Formula  Space group  Case  Functional  Result  expt.
SrAu3Sn3  Pmmn  (001) facet, film thickness 9.5 Å  HSEsol  WF 4.45 eV  -
monoclinic wolframite ScNbO4  -  point defect Ca_Sc, site fraction 1/4  r2SCAN  calculated largest gap near EF 3.967 eV; calculated energy of the lowest unoccupied state relative to the highest occupied state 0.000 eV  undoped ScNbO4 (monoclinic wolframite-type, P2/c): band gap 4.8 eV (powder, UV-vis diffuse reflectance)